{"compound": "kyawthuite (bismuth antimonate)", "space_group": "C2/c", "method": "r²SCAN0", "remark": "without LO-TO splitting", "highest zone-center phonon frequency [cm-1]": 835, "lab value": "highest zone-centre phonon 783 cm⁻¹ (powder, Raman)"}